Simulation summary

Within DFT (PBE), diamond-cubic Ge [Fd-3m] is found to have a shear modulus (VRH average) of 44.01 GPa, a Young's modulus (Voigt–Reuss–Hill average) of 105.8 GPa, an elastic stiffness c11 of 103.3 GPa, an elastic stiffness c12 of 37.06 GPa, an elastic stiffness c44 of 53.25 GPa and an isotropic Poisson ratio (VRH) of 0.202. Experiment gives it a shear modulus of 54.8 GPa, a Young's modulus of 128 GPa, a C11 of 124 GPa (diamond, 298 K, ultrasound), a C12 of 48 GPa (single crystal, 300 K), a C44 of 67.2 GPa (single crystal) and a Poisson's ratio of 0.278 (cubic).
Within DFT (PBE), Rb3Cl2Br [P-6m2, #187] is found to have a shear modulus (VRH average) of 6.30 GPa, a Young's modulus (Voigt–Reuss–Hill average) of 16.29 GPa, an elastic stiffness c11 of 19.43 GPa, an elastic stiffness c12 of 9.99 GPa and an elastic stiffness c13 of 7.74 GPa.
Within MACE-MPA-0 (machine-learned potential), PdCo3 [P-6m2, #187] is found to have a shear modulus (VRH average) of 86.74 GPa, a Young's modulus (Voigt–Reuss–Hill average) of 225.9 GPa, an elastic stiffness c11 of 322.9 GPa, an elastic stiffness c12 of 147.2 GPa, an elastic stiffness c13 of 104.4 GPa and an elastic stiffness c33 of 354.9 GPa.
Nb7Mo [Pm-3, #200] was studied in PET-MAD-S 1.6 (machine-learned potential), where its shear modulus (VRH average) equals 48.94 GPa, its Young's modulus (Voigt–Reuss–Hill average) equals 131.3 GPa, its elastic stiffness c11 equals 224.5 GPa, its elastic stiffness c12 equals 94.96 GPa, its elastic stiffness c44 equals 40.52 GPa and its isotropic Poisson ratio (VRH) equals 0.342.
cubic Laves phase HfZn2 was studied in DFT (PBEsol), where its shear modulus (VRH average) equals 63.15 GPa, its Young's modulus (Voigt–Reuss–Hill average) equals 162.1 GPa, its elastic stiffness c11 equals 207.0 GPa, its elastic stiffness c12 equals 83.95 GPa, its elastic stiffness c44 equals 64.25 GPa and its isotropic Poisson ratio (VRH) equals 0.284.
Within GFN1-xTB (tight binding), Ga5AlAs5Sb [P3m1] (remark: doubtful: the k-mesh, or the interpolation on it, may be too coarse) is found to have a shear modulus (VRH average) of 20.12 GPa, a Young's modulus (Voigt–Reuss–Hill average) of 54.07 GPa, an elastic stiffness c11 of 81.93 GPa, an elastic stiffness c12 of 56.37 GPa, an isotropic Poisson ratio (VRH) of 0.343 and an empirically predicted hardness HV of 3.039 GPa.
BaSrZr2O6 [Amm2, #38] was studied in rigid-ion Morse (force field) (remark: doubtful), where its shear modulus (VRH average) equals 101.6 GPa, its Young's modulus (Voigt–Reuss–Hill average) equals 256.8 GPa, its isotropic Poisson ratio (VRH) equals 0.263, its isotropic aggregate VP equals 7.427 km s⁻¹, its transverse wave speed cT in a polycrystalline solid equals 4.210 km s⁻¹ and its θD^el equals 570.6 K.
Within MACE-MPA-0 (machine-learned potential), TlGaPAs [Ima2, #46] is found to have a shear modulus (VRH average) of 20.21 GPa, a Young's modulus (Voigt–Reuss–Hill average) of 54.30 GPa, a largest normal-mode wavenumber at the simulation cell's Brillouin-zone center of 287.9 cm^-1 and an energy relative to the Pmm2 ordering of -0.195 meV atom⁻¹.
Within DFT (PBEsol), cubic CaZrO3 [Pm-3m] is found to have a shear modulus (VRH average) of 87.42 GPa, a Young's modulus (Voigt–Reuss–Hill average) of 223.2 GPa, an elastic stiffness c11 of 353.9 GPa, an elastic stiffness c12 of 72.88 GPa and an elastic stiffness c44 of 63.01 GPa. When CaZrO3 (Pnma) is measured, the Young's modulus is 180 GPa (ceramic).
BaHfInGe2 [Cmmm] was studied in PET-OMAD-S (machine-learned potential), where its shear modulus (VRH average) equals 20.52 GPa, its Young's modulus (Voigt–Reuss–Hill average) equals 54.98 GPa, its isotropic Poisson ratio (VRH) equals 0.340, its isotropic aggregate VP equals 3.277 km s⁻¹, its transverse wave speed cT in a polycrystalline solid equals 1.613 km s⁻¹ and its θD^el equals 186.3 K.
InBNP [P3m1, #156] was studied in DFT (PBE), where its shear modulus (VRH average) equals 73.68 GPa, its Young's modulus (Voigt–Reuss–Hill average) equals 184.7 GPa, its elastic stiffness c11 equals 234.3 GPa, its elastic stiffness c12 equals 62.76 GPa, its elastic stiffness c13 equals 49.36 GPa and its elastic stiffness c33 equals 345.7 GPa.
Within PBE+U, cubic zinc hexafluorozirconate is found to have a shear modulus (VRH average) of 30.91 GPa, a Young's modulus (Voigt–Reuss–Hill average) of 83.19 GPa, an elastic stiffness c11 of 201.0 GPa, an elastic stiffness c12 of 34.10 GPa and an elastic stiffness c44 of 13.52 GPa.
Within PET-OMAD-S (machine-learned potential), GeSi7 [Pm] is found to have a shear modulus (VRH average) of 48.04 GPa, a Young's modulus (Voigt–Reuss–Hill average) of 120.9 GPa, an isotropic Poisson ratio (VRH) of 0.258, an empirically predicted hardness HV of 7.254 GPa, an isotropic aggregate VP of 7.319 km s⁻¹ and a transverse wave speed cT in a polycrystalline solid of 4.179 km s⁻¹.
Within PET-OMat-S (machine-learned potential), Ag7Mg [P-6m2, #187] is found to have a shear modulus (VRH average) of 24.91 GPa, a Young's modulus (Voigt–Reuss–Hill average) of 68.00 GPa, an elastic stiffness c11 of 116.5 GPa, an elastic stiffness c12 of 70.57 GPa, an elastic stiffness c13 of 60.94 GPa and an elastic stiffness c33 of 138.2 GPa.
Within r2SCAN+rVV10, cadmium(II) sulfide [P3221, #154] (remark: doubtful: the cell is unstable against strain in DFT) is found to have a shear modulus (VRH average) of 40.35 GPa, a Young's modulus (Voigt–Reuss–Hill average) of 104.8 GPa, an elastic stiffness c11 of 139.0 GPa, an elastic stiffness c12 of 59.05 GPa, an elastic stiffness c13 of 62.52 GPa and an elastic stiffness c33 of 135.9 GPa. Experiment gives CdS (P63mc) a Young's modulus of 42 GPa. Experiment gives CdS (hexagonal, P63mc) a shear modulus of 15 GPa (293 K, polycrystal average from single-crystal data).
Within non-SCC DFTB (tight binding), BC8 carbon is found to have a shear modulus (VRH average) of 428.1 GPa, a Young's modulus (Voigt–Reuss–Hill average) of 916.2 GPa, a ΔE relative to R-3 of -166.7 meV atom⁻¹, an isotropic Poisson ratio (VRH) of 0.070 and an empirically predicted hardness HV of 64.65 GPa. In experiments on C (cubic, Fd-3m), the shear modulus is 532.23 GPa (298 K). In experiments on C (diamond, Fd-3m), the Young's modulus is 1180 GPa, the Poisson's ratio is 0.068 (treated as isotropic solid) and the Vickers hardness is 96 GPa.
beta-thallium metal was studied in PET-MAD-S 1.6 (machine-learned potential), where its shear modulus (VRH average) equals 3.11 GPa, its Young's modulus (Voigt–Reuss–Hill average) equals 8.97 GPa, its elastic stiffness c11 equals 29.31 GPa, its elastic stiffness c12 equals 26.27 GPa and its elastic stiffness c44 equals 4.99 GPa. In experiments on it, the C11 is 43 GPa (at 523 K, by inelastic neutron scattering), the C12 is 39 GPa (at 523 K, by inelastic neutron scattering) and the C44 is 12 GPa (at 523 K, by inelastic neutron scattering). In experiments on Tl (P63/mmc), the shear modulus is 2.7 GPa. In experiments on Tl (hcp, P63/mmc), the Young's modulus is 7.9 GPa (298 K).
ScInO3 [R-3c, #167] was studied in SevenNet-0 (machine-learned potential), where its shear modulus (VRH average) equals 55.04 GPa, its Young's modulus (Voigt–Reuss–Hill average) equals 146.6 GPa, its elastic stiffness c11 equals 271.1 GPa, its elastic stiffness c12 equals 165.3 GPa, its elastic stiffness c13 equals 85.64 GPa and its elastic stiffness c33 equals 169.8 GPa.
Within DFT (PBEsol), SnSi5 [I-4m2, #119] is found to have a shear modulus (VRH average) of 50.34 GPa, a Young's modulus (Voigt–Reuss–Hill average) of 125.2 GPa, an elastic stiffness c11 of 155.5 GPa, an elastic stiffness c12 of 33.79 GPa and an elastic stiffness c13 of 55.46 GPa.
Within rev-vdW-DF2, zinc-blende InSb [F-43m] is found to have a shear modulus (VRH average) of 17.44 GPa, a Young's modulus (Voigt–Reuss–Hill average) of 45.23 GPa, an elastic stiffness c11 of 53.13 GPa, an elastic stiffness c12 of 29.09 GPa, an elastic stiffness c44 of 22.38 GPa and an isotropic Poisson ratio (VRH) of 0.297. Experiment gives it a shear modulus of 22.1 GPa (isotropic average of measured elastic constants), a Young's modulus of 61.9 GPa (zincblende, isotropic polycrystal average), a C11 of 67.2 GPa (single crystal, 298 K, adiabatic), a C12 of 36.7 GPa (zincblende, 298 K), a C44 of 30.2 GPa (ZnS type, single crystal, adiabatic) and a Poisson's ratio of 0.298 (isotropic average of measured elastic constants).
Mg4HfN4 [P-43m, #215] was studied in PET-MAD-S 1.6 (machine-learned potential), where its shear modulus (VRH average) equals 83.37 GPa, its Young's modulus (Voigt–Reuss–Hill average) equals 206.6 GPa, its elastic stiffness c11 equals 244.8 GPa, its elastic stiffness c12 equals 75.64 GPa, its elastic stiffness c44 equals 82.58 GPa and its isotropic Poisson ratio (VRH) equals 0.239.
Within PET-MAD-S 1.6+D3(BJ) (machine-learned potential), AgBiCl4 [C2/m, #12] is found to have a shear modulus (VRH average) of 8.21 GPa, a Young's modulus (Voigt–Reuss–Hill average) of 21.37 GPa and an isotropic Poisson ratio (VRH) of 0.301.
Within PET-MAD-S 1.6 (machine-learned potential), zinc-blende HfC [F-43m] is found to have a shear modulus (VRH average) of 52.09 GPa, a Young's modulus (Voigt–Reuss–Hill average) of 139.8 GPa, an elastic stiffness c11 of 190.4 GPa, an elastic stiffness c12 of 126.4 GPa and an elastic stiffness c44 of 72.26 GPa. In the lab, HfC (Fm-3m) shows a shear modulus of 193 GPa (polycrystal, 298 K, C/Hf 0.967, adjusted to zero porosity). In the lab, HfC (rocksalt, Fm-3m) shows a Young's modulus of 420 GPa (298 K).
GaNO4 [I-4, #82] (on the lattice of AlNO4) was studied in DFT (PBEsol), where its shear modulus (VRH average) equals 25.33 GPa, its Young's modulus (Voigt–Reuss–Hill average) equals 66.23 GPa, its elastic stiffness c11 equals 96.83 GPa, its elastic stiffness c12 equals 23.05 GPa and its elastic stiffness c13 equals 51.25 GPa.